Computed values

Task: estimate the DFT-PBE result for GaBiO3 in #161.
Answer: average volume per atom 13 Å³ per atom

Q: What does MACE-MPA-0 (machine-learned potential) give for Zn3Eu in #225?
A: The average volume per atom is 20 Å³ per atom.

Task: estimate the EAM (force field) result for CuAg4Al in Pm.
Answer: average volume per atom 16 Å³ per atom

Q: What does PET-MAD-S 1.6 (machine-learned potential) give for AlIn3AsP2Sb in #46?
A: The average volume per atom is 27 Å³ per atom.

In the lab, SnMn2W (Fm-3m) shows a volume of 15.75 Å³/atom (diffraction).
Q: What does PET-OMat-S (machine-learned potential) give for SnMn2W in #225?
A: The average volume per atom is 14 Å³ per atom.

Task: estimate the DFT (LDA) result for InAl2B3N6 in #157.
Answer: average volume per atom 9 Å³ per atom

Q: What does DFT-PBEsol give for SiGe3 in #115?
A: The average volume per atom is 22 Å³ per atom.

Task: estimate the GFN1-xTB (tight binding) result for GeCSi10 in #8.
Answer: average volume per atom 20 Å³ per atom

Measurements on PtCo (P4/mmm) find a volume of 13.34 Å³/atom (diffraction).
Task: estimate the DFT-PBEsol result for L10 PtCo.
Answer: average volume per atom 13 Å³ per atom

Q: What does MACE-MPA-0 (machine-learned potential) give for Al2BiScO6 in #146?
A: The average volume per atom is 11 Å³ per atom.

Task: estimate the DFT-PBEsol result for Cs2Te in Pnma.
Answer: average volume per atom 50 Å³ per atom

Task: estimate the MACE-MPA-0 (machine-learned potential) result for ZrHfCo4SiGe3 in #38.
Answer: average volume per atom 14 Å³ per atom

Task: estimate the SevenNet-0 (machine-learned potential) result for ZnMgGe2O6 in #146.
Answer: average volume per atom 10 Å³ per atom

Q: What does DFT (LDA) give for GeTiO3 in #148?
A: The average volume per atom is 13 Å³ per atom.

Task: estimate the DFT-PBEsol result for Si5GeC2 in #111.
Answer: average volume per atom 15 Å³ per atom

Task: estimate the DFT-PBEsol result for Ni2CuAl in Pmm2.
Answer: average volume per atom 11 Å³ per atom

Q: What does DFT-PBEsol give for In2SeS in #31?
A: The average volume per atom is 24 Å³ per atom.

Q: What does PET-OMat-S+D3(BJ) (machine-learned potential) give for β-AlGaO3?
A: The average volume per atom is 10 Å³ per atom.

Task: estimate the PET-MAD-S 1.6 (machine-learned potential) result for Li2La2Si2Ge in Cmc21.
Answer: average volume per atom 21 Å³ per atom

As measured, BaTiO3 (R3m) has a volume of 12.83 Å³/atom (diffraction).
Q: What does DFT-PBEsol give for rhombohedral BaTiO3 in R3m?
A: The average volume per atom is 13 Å³ per atom.

Q: What does PBE+D3 give for Bi3SbSe2STe3 in #8?
A: The average volume per atom is 31 Å³ per atom.

Q: What does DFT (LDA) give for Zn2MgCd3S4Se2 in #156?
A: The average volume per atom is 23 Å³ per atom.

Measurements on NbSrO3 (Pnma) find a volume of 13.07 Å³/atom (diffraction).
Task: estimate the DFT-PBEsol result for cubic perovskite NbSrO3.
Answer: average volume per atom 13 Å³ per atom

Q: What does DFT (LDA) give for Cd3ZnS4 in #215?
A: The average volume per atom is 23 Å³ per atom.